Calculated properties

According to vdW-DF-cx, CuMnO2 (P-1, no. 2) (-1.2% biaxial strain parallel to (100)) has an atomic volume of 11.0 Å³/atom. When unstrained CuMnO2 (C2/m) is measured, the volume is 11.38 Å³/atom (diffraction).

According to r²SCAN, TaWO4 (Pmn21, no. 31) has a calculated band-gap energy of 0.00 eV.

According to rev-vdW-DF2, HfW2Ta3N6 (Pmm2, no. 25) has a DOS within ~0.4 eV of E_F of 0.392 states/eV per atom.

According to GGA-PBEsol, cesium thallium trichloride (CsTlCl3) (Fm-3m, no. 225) has a directionally averaged hole effective mass (harmonic mean) of 0.576 m₀.

At the GGA-PBE level, Ru2RhAl3 (P-3m1, no. 164) shows a ρ × λ parallel to the c axis of 10.03 10⁻¹⁶ Ω m².

According to GGA-PBEsol, double perovskite Cs2NaYBr6 (remark: without LO-TO splitting) has a maximum zone-center phonon frequency (no LO-TO splitting) of 201 cm-1.

At the GGA-PBEsol level, NbPO5 (P4/nmm) (started as P4/nmm) shows a ρ of 3.998 g/cm³, a mean distance to the closest neighbouring atom of 1.604 Å, an a of 6.451 Å, a c lattice constant of 4.069 Å and a shortest Nb–X distance (X any atom) of 1.772 Å.

At the PET-OMat-S+D3(BJ) (machine-learned potential) level, Cd2ZnSTe2 (Imm2, no. 44) (+2% biaxial strain parallel to (001)) shows an atomic volume of 29.4 Å³/atom.

According to GGA-PBE, Sn3GeSi2N8 (Pm) (-2% uniaxial strain along [001]) (remark: doubtful) has a directionally averaged hole effective mass (harmonic mean) of 4.275 m₀.

At the PBE+U level, Eu2ReB2 (Pnma) shows a total magnetic moment per atom of 2.89 μB per atom.

According to GGA-PBEsol, silver perrhenate (AgReO4) (I41/a, no. 88) ((100)-plane biaxial strain: +3.6%, cell clamped out of plane) (remark: doubtful) has a directionally averaged hole effective mass (harmonic mean) of 2.231 m₀.

According to r²SCAN, potassium hexaiodorhenate (K2ReI6) (Fm-3m, no. 225) (remark: not the ground state) has a ν_H of 0.302, a longitudinal sound velocity v_l (polycrystalline) of 2.072 km s⁻¹, a v_t (polycrystal) of 1.105 km s⁻¹ and a Θ_D (elastic) of 106.6 K.

According to LDA, dititanium nitride (Ti2N) (I41/amd, no. 141) (constrained to the Mo2N lattice) has a mean distance to the closest neighbouring atom of 1.939 Å and an average distance from the Ti site to its 3 nearest neighbors of 2.045 Å.

According to LDA, filled skutterudite CeFe4P12 (Im-3, no. 204) has a ρ of 5.412 g/cm³, a mean distance to the closest neighbouring atom of 2.238 Å, an a of 7.670 Å and an average distance from the Fe site to its 6 nearest neighbors of 2.195 Å. In the lab, it shows a = 7.786 Å (filled skutterudite, cubic, single crystal, 150 K, synchrotron X-ray azimuthal scan of 002 reflection at 7161.2 eV).

At the r²SCAN level, CuInTe2 (I-42d) (remark: without LO-TO splitting) shows a maximum zone-center phonon frequency (no LO-TO splitting) of 170 cm-1.

At the MS2 level, HfGe (F-43m) shows an atomic volume of 27.4 Å³/atom.

At the r²SCAN level, VTa3Si4 (Pmmm, no. 47) shows an atomic volume of 15.0 Å³/atom.

According to HSE, Au2Ga2Se3Te (P3m1, no. 156) has a calculated band-gap energy of 0.00 eV.

At the Tersoff (force field) level, GeSi3 (R3m, no. 160) (-1.2% biaxial strain parallel to (0001)) shows an atomic volume of 20.3 Å³/atom.

At the LDA level, CdMg4O5 (I-4m2, no. 119) ((001)-plane biaxial strain: -2.4%, cell clamped out of plane) shows a calculated band-gap energy of 1.92 eV.

At the GGA-PBEsol level, NaGeI3 (R3m) shows a calculated band-gap energy of 0.51 eV.

According to LDA, a 2D sheet of W2MoS5Se has a calculated band-gap energy of 1.65 eV.

According to GFN1-xTB (tight binding), WMoS2Se2 (P-6m2) (+3.6% biaxial strain in the (0001) plane) has an atomic volume of 19.3 Å³/atom.

According to MACE-MPA-0 (machine-learned potential), Fe2CoNi2 (I4mm, no. 107) (remark: without LO-TO splitting) has a maximum zone-center phonon frequency (no LO-TO splitting) of 241 cm-1.